Calculated properties

calcite (calcium carbonate) by optB86b-vdW -> formation energy -2.42 eV per atom [experimental value: formation enthalpy = -1207 kJ/mol (marble (calcite), 298 K)]
cubic barium arsenide (Ba4As3) in I-43d by r²SCAN+rVV10 -> formation energy -1.32 eV per atom
hexagonal cesium magnesium vanadium oxide (CsMgVO4) in P63 by DFT-PBE -> formation energy -2.50 eV per atom
cubic Ca3N2 (calcium nitride) in Ia-3 by r²SCAN+rVV10 -> formation energy -1.00 eV per atom [experimental value: formation enthalpy = -439 kJ/mol (by oxide melt drop solution calorimetry)]
Na2SnTeO6 in R3 by DFT-PBE -> formation energy -1.50 eV per atom
triclinic Na2Fe(SO4)2 in P-1 by DFT-r2SCAN -> formation energy -1.72 eV per atom
monoclinic intermetallic GdMg4Pd3Ag2 in P2/m by DFT-r2SCAN -> formation energy -0.51 eV per atom
monoclinic Li4CrO2F3 in P21/m by r²SCAN+rVV10 -> formation energy -2.87 eV per atom
triclinic chromium vanadium oxide (Cr2V7O10) in P-1 by r²SCAN+U -> formation energy -2.17 eV per atom
rhombohedral In2Se2S in R-3m by r²SCAN+rVV10 -> formation energy -0.67 eV per atom
Bi2ZnTiO6 in P4mm by HSE06+D3 -> formation energy -1.81 eV per atom
orthorhombic KNa2BO3 in Pmmn by DFT-r2SCAN -> formation energy -2.10 eV per atom
orthorhombic Cr4ZnSiB4 in Cmmm by DFT-r2SCAN -> formation energy -0.25 eV per atom
rhombohedral intermetallic Sm7Ag33In8 in R3m by DFT-r2SCAN -> formation energy -0.22 eV per atom
orthorhombic cesium zinc sulfide (Cs2ZnS2) in Ibam by DFT-r2SCAN -> formation energy -1.26 eV per atom
La2U2O9 in P-3m1 by DFT-PBEsol -> formation energy -3.30 eV per atom
monoclinic Cr2F5 (chromium(II,III) fluoride) in C2/c by r²SCAN+rVV10 -> formation energy -2.94 eV per atom
triclinic calcium titanium nitride (Ca4TiN4) in P-1 by DFT-r2SCAN -> formation energy -1.35 eV per atom
orthorhombic intermetallic ScMgNi in Cmcm by DFT-r2SCAN -> formation energy -0.31 eV per atom
CdCl2-type nickel dichloride in R-3m by r²SCAN+U -> formation energy -1.04 eV per atom [experimental value: formation enthalpy = -304.93 kJ/mol (single crystal, 298.15 K, third-law equilibrium analysis)]
Fe3O4 in Pm by r²SCAN+U -> formation energy -1.59 eV per atom [experimental value: Fe3O4 (magnetite, Fd-3m): formation enthalpy = -1118 kJ/mol (298 K)]
monoclinic lanthanum copper titanium oxide (La2CuTiO6) in P21/m by DFT-r2SCAN -> formation energy -3.08 eV per atom
GdNiAs in F-43m by DFT-r2SCAN -> formation energy -0.99 eV per atom
monoclinic Te2O5 (ditellurium pentoxide) in P21 by DFT-r2SCAN -> formation energy -1.00 eV per atom